{"compound": "HfTiSe3Te", "system": "ultrathin sheet, lattice fixed to that of HfZrSe3Te", "method": "DFT (PBEsol)", "calculated band-gap energy [eV]": 0.0}
{"compound": "zinc-blende CdTe", "space_group": "F-43m", "experiment": "band gap 1.45 eV (cubic)", "method": "DFT-LDA", "calculated band-gap energy [eV]": 0.3}
{"compound": "SbBP2", "space_group": "P-3m1", "method": "optB88-vdW", "remark": "doubtful: it includes the strain energy of another functional's geometry", "formation energy from the elements [eV per atom]": 0.1}
{"compound": "MnReO3F2", "space_group": "Cmcm", "method": "PBE+U", "net magnetization [μB/atom]": 0.0}
{"compound": "Gd2SeP", "space_group": "R-3m", "system": "+1.5% biaxial strain in the (0001) plane, other dimensions held", "method": "r2SCAN meta-GGA", "mean Fermi velocity ⟨v_F⟩ [10⁵ m/s]": 5.988, "highest spin magnetic moment among all atomic sites [μ_B]": 6.810}
{"compound": "CaPtGa", "space_group": "Pnma", "system": "[100] axis strained uniaxially by +2%", "method": "DFT (PBEsol)", "electronic density of states near the Fermi level (within about 0.4 eV) [states/eV per atom]": 0.541, "elastic strain energy [meV/atom]": 2.017, "uniaxial tensile stress (negative in compression) [GPa]": 1.471}
{"compound": "Ge2SSe", "space_group": "R-3m", "experiment": "Ge2SSe (alloy, Pnma): band gap 1.38 eV (polarised absorption and photoreflectance)", "method": "HSE06@PBE", "remark": "doubtful: the step to a band edge, which was taken from another method's bands, may not hold here", "calculated band-gap energy [eV]": 0.0}
{"compound": "MnCoNi6", "space_group": "P4/mmm", "system": "+0.8% (001) biaxial strain", "method": "DFT (PBEsol)", "net magnetization [μB/atom]": 1.1}
{"compound": "PtGe2", "space_group": "Pnnm", "method": "LAK", "electronic density of states near the Fermi level (within about 0.2 eV) [states/eV per atom]": 0.344}
{"compound": "Sn3GeSi2N8", "space_group": "Pm", "system": "-1.2% (001) biaxial strain", "method": "MACE-MPA-0 (machine-learned potential)", "elastic strain energy [meV/atom]": 2.446, "mean biaxial stress (tension positive) [GPa]": -2.332}
{"compound": "K2CaZnF6", "space_group": "P4/mmm", "method": "PET-MAD-S 1.6 (machine-learned potential)", "minimum optical phonon frequency ω_min at the Γ point (imaginary modes negative) [cm-1]": -51.67}
{"compound": "NiSe", "space_group": "F-43m", "method": "r2SCAN meta-GGA", "remark": "without LO-TO splitting", "highest-frequency Γ mode without LO–TO splitting [cm-1]": 262}
{"compound": "SrAs2O6", "space_group": "P-31m", "system": "at 2 GPa", "method": "PBE0@PBE", "calculated band-gap energy [eV]": 6.5}
{"compound": "ScCu3In2O6", "space_group": "C2/m", "method": "r2SCAN meta-GGA", "average electron effective mass [m₀]": 0.56}
{"compound": "Na3AsS4", "space_group": "P-43m", "method": "HSE06@PBE", "calculated band-gap energy [eV]": 3.9}
{"compound": "Mn3Fe3Ge2", "space_group": "R-3m", "method": "DFT (PBE)", "remark": "doubtful", "calculated band-gap energy [eV]": 0.0}
{"compound": "Ba2FeNbO6", "space_group": "Fm-3m", "method": "DFT (PBEsol)", "net magnetization [μB/atom]": 0.5}
{"compound": "YInN2", "space_group": "R-3m", "method": "SevenNet-l3i5 (machine-learned potential)", "formation energy from the elements [eV per atom]": -0.8}
{"compound": "GeHfO3", "space_group": "Pm-3m", "method": "MACE-MPA-0 (machine-learned potential)", "atomic volume [Å3/atom]": 14}
{"compound": "BiRuO3", "space_group": "R3c", "system": "-3.6% biaxial strain in the (0001) plane, other dimensions held", "method": "DFT (PBE)", "calculated band-gap energy [eV]": 0.0}
{"compound": "RhCo2", "space_group": "C2/m", "system": "-3% uniaxial deformation along [010], cell otherwise fixed", "method": "DFT-LDA", "net magnetization [μB/atom]": 0.9}
{"compound": "Ca2TiNbO6", "space_group": "P4/mmm", "method": "DFT (PBEsol)", "calculated band-gap energy [eV]": 0.0}
{"compound": "Y2MgSe4", "space_group": "Fd-3m", "method": "DFT (PBE)", "remark": "doubtful: it includes the strain energy of another functional's geometry", "formation energy from the elements [eV per atom]": -1.7}
{"compound": "Rb2S3", "space_group": "Cmc2_1", "system": "lattice fixed to that of K2S3", "method": "TPSS", "remark": "doubtful", "harmonic mean of the directional hole effective masses [m₀]": 2.509}